DFT results

According to DFT (r2SCAN), Co₂Ga₂Ge in No. 164 (+1% biaxial strain in the (0001) plane) has a lattice constant a of 3.991 angstrom, a cell length c of 4.880 angstrom, a ρ of 8.137 g cm⁻³, a mean nearest-neighbor separation of 2.410 angstrom, a shortest bond length from Ge to its first coordination sphere of 2.398 angstrom and a largest Ge–ligand distance in the first coordination shell of 2.398 angstrom.

At the DFT (r2SCAN) level, Cu₃Ga₂Ni₃ in No. 47 (-1.5% biaxial strain in the (010) plane) shows a lattice constant a of 3.560 angstrom, a b of 3.742 angstrom, a cell length c of 6.816 angstrom, a ρ of 9.256 g cm⁻³, a mean nearest-neighbor separation of 2.455 angstrom and a shortest bond length from Cu to its first coordination sphere of 2.457 angstrom.

At the DFT (r2SCAN) level, dipotassium disulfide in No. 189 shows a lattice constant a of 8.510 angstrom, a cell length c of 5.840 angstrom, a ρ of 1.936 g cm⁻³, a mean nearest-neighbor separation of 2.655 angstrom and a minimum nearest-neighbour distance for K of 3.141 angstrom. Experiment gives it a = 8.49, c = 5.84 Å (X-ray rotation and powder photographs) and a density of 1.95 g/cm³.

At the DFT (r2SCAN) level, AlHfPd₆ in No. 65 (P4/mmm order) shows a lattice constant a of 5.583 angstrom, a b of 5.585 angstrom, a cell length c of 7.776 angstrom, a ρ of 11.56 g cm⁻³ and a mean nearest-neighbor separation of 2.750 angstrom.

At the hybrid DFT (HSE06) level, CuAlTe2 in I-42d (+1.5% biaxial strain in the (001) plane) shows a lattice constant a of 6.162 angstrom, a cell length c of 11.81 angstrom, a ρ of 5.121 g cm⁻³, a mean nearest-neighbor separation of 2.627 angstrom, a shortest bond length from Al to its first coordination sphere of 2.641 angstrom and a largest Al–ligand distance in the first coordination shell of 2.641 angstrom. In the lab, unstrained CuAlTe2 (chalcopyrite, I-42d) shows a = 5.976, c = 11.8 Å (298 K) and a density of 5.5 g/cm³.

According to r²SCAN+D3(BJ), Hf₂S₂Se₄Ti in No. 156 has a lattice constant a of 3.646 angstrom, a cell length c of 18.13 angstrom, a ρ of 6.246 g cm⁻³ and a mean nearest-neighbor separation of 2.586 angstrom.

According to DFT (r2SCAN), AlGaIn₄N₆ in No. 143 has a lattice constant a of 5.902 angstrom, a cell length c of 5.538 angstrom, a ρ of 6.362 g cm⁻³ and a mean nearest-neighbor separation of 2.006 angstrom.

At the DFT (r2SCAN) level, dicobalt carbide in No. 58 (-2.25% uniaxial strain along [100]) shows a lattice constant a of 4.225 angstrom, a b of 4.371 angstrom, a cell length c of 2.877 angstrom, a ρ of 8.117 g cm⁻³, a mean nearest-neighbor separation of 1.877 angstrom and a shortest bond length from Co to its first coordination sphere of 1.877 angstrom. Measurements on Co2C (Pnnm) find a = 4.447, b = 4.371, c = 2.897 Å (X-ray powder diffraction, on the paper's own axes). Measurements on unstrained Co2C (Pnnm) find a density of 7.76 g/cm³.

According to DFT (r2SCAN), AgAlTe₄Zn₂ in No. 121 has a lattice constant a of 6.231 angstrom, a cell length c of 12.21 angstrom, a ρ of 5.435 g cm⁻³ and a mean nearest-neighbor separation of 2.656 angstrom.

At the DFT (PBEsol) level, Co₄NbPt in No. 216 shows a lattice constant a of 6.613 angstrom, a ρ of 12.03 g cm⁻³ and a mean nearest-neighbor separation of 2.464 angstrom.

According to DFT (PBEsol), UFe2P2 in P4/nmm has a lattice constant a of 3.862 angstrom, a cell length c of 8.814 angstrom, a ρ of 10.40 g cm⁻³, a mean nearest-neighbor separation of 2.348 angstrom, a shortest bond length from U to its first coordination sphere of 2.914 angstrom and a largest U–ligand distance in the first coordination shell of 3.400 angstrom.

At the DFT (r2SCAN) level, beta-Cr2N in P-31m shows a lattice constant a of 4.763 angstrom, a cell length c of 4.384 angstrom, a ρ of 6.827 g cm⁻³, a mean nearest-neighbor separation of 1.914 angstrom, a shortest bond length from Cr to its first coordination sphere of 1.908 angstrom and a largest Cr–ligand distance in the first coordination shell of 1.936 angstrom. In the lab, Cr2N (P-31m) shows a = 4.796, c = 4.47 Å (hexagonal) and a density of 6.51 g/cm³ (X-ray density).

According to DFT (r2SCAN), Al₇CoMoW₂ in No. 8 has a lattice constant a of 9.105 angstrom, a b of 3.656 angstrom, a cell length c of 9.773 angstrom, a ρ of 7.439 g cm⁻³, a mean nearest-neighbor separation of 2.597 angstrom and a cell angle beta (conventional cell) of 102.5 deg.

According to DFT (r2SCAN), O₆PbSc₂Zr in No. 146 has a lattice constant a of 5.576 angstrom, a cell length c of 14.65 angstrom, a ρ of 6.117 g cm⁻³ and a mean nearest-neighbor separation of 2.111 angstrom.

At the hybrid DFT (HSE06) level, Cd₂HgMg₃Se₆ in No. 156 (at 8 GPa) shows a lattice constant a of 4.123 angstrom, a cell length c of 19.98 angstrom, a ρ of 5.487 g cm⁻³, a mean nearest-neighbor separation of 2.502 angstrom, a shortest bond length from Cd to its first coordination sphere of 2.549 angstrom and a largest Cd–ligand distance in the first coordination shell of 2.563 angstrom.

At the DFT (r2SCAN) level, BiCu₄In₃ in No. 25 shows a lattice constant a of 4.199 angstrom, a b of 5.031 angstrom, a cell length c of 7.256 angstrom, a ρ of 8.749 g cm⁻³ and a mean nearest-neighbor separation of 2.600 angstrom.

At the DFT (r2SCAN) level, Ba2In2O5 in Ima2 (-2% uniaxial strain along [010]) shows a lattice constant a of 16.89 angstrom, a b of 6.022 angstrom, a cell length c of 6.004 angstrom, a ρ of 6.356 g cm⁻³, a mean nearest-neighbor separation of 2.212 angstrom and a shortest bond length from Ba to its first coordination sphere of 2.644 angstrom. Measurements on Ba2In2O5 (Ima2) find a = 16.754, b = 6.105, c = 5.973 Å (diffraction, on the paper's own axes).

According to DFT (r2SCAN), Ti3Al3CN5 in P3m1 has a lattice constant a of 2.946 angstrom, a cell length c of 14.49 angstrom, a ρ of 4.674 g cm⁻³ and a mean nearest-neighbor separation of 2.066 angstrom.

According to DFT (r2SCAN), AlMo₈NiTi₂ in No. 2 (at 3 GPa) has a lattice constant a of 5.029 angstrom, a b of 6.344 angstrom, a cell length c of 6.812 angstrom, a ρ of 8.739 g cm⁻³, a mean nearest-neighbor separation of 2.615 angstrom and a shortest bond length from Al to its first coordination sphere of 2.709 angstrom.

At the DFT (r2SCAN) level, CdZnTe2 in Pna21 (-2.4% uniaxial strain along [001]) shows a lattice constant a of 7.768 angstrom, a b of 9.014 angstrom, a cell length c of 7.168 angstrom, a ρ of 5.731 g cm⁻³, a mean nearest-neighbor separation of 2.680 angstrom and a shortest bond length from Cd to its first coordination sphere of 2.819 angstrom.

At the hybrid DFT (HSE06) level, F₈TlV in No. 38 (+2% uniaxial strain along [001]) shows a lattice constant a of 7.022 angstrom, a b of 6.162 angstrom, a cell length c of 6.337 angstrom, a ρ of 4.934 g cm⁻³, a mean nearest-neighbor separation of 1.901 angstrom and a shortest bond length from V to its first coordination sphere of 1.702 angstrom.

According to r²SCAN+D3(BJ), HfNbPtS₆ in No. 156 (+2% uniaxial strain along [11-20]) has a lattice constant a of 3.518 angstrom, a cell length c of 16.87 angstrom, a ρ of 5.977 g cm⁻³, a mean nearest-neighbor separation of 2.460 angstrom, a shortest bond length from Hf to its first coordination sphere of 2.506 angstrom and a largest Hf–ligand distance in the first coordination shell of 2.523 angstrom.

At the DFT (PBEsol) level, Hg3HfSe2Br6 in P21/c shows a lattice constant a of 6.878 angstrom, a b of 7.655 angstrom, a cell length c of 13.52 angstrom, a ρ of 6.617 g cm⁻³, a mean nearest-neighbor separation of 2.568 angstrom and a cell angle beta (conventional cell) of 91.91 deg.

At the DFT (r2SCAN) level, B₂CdGeO₆ in No. 148 shows a lattice constant a of 4.707 angstrom, a cell length c of 15.24 angstrom, a ρ of 5.158 g cm⁻³ and a mean nearest-neighbor separation of 1.524 angstrom.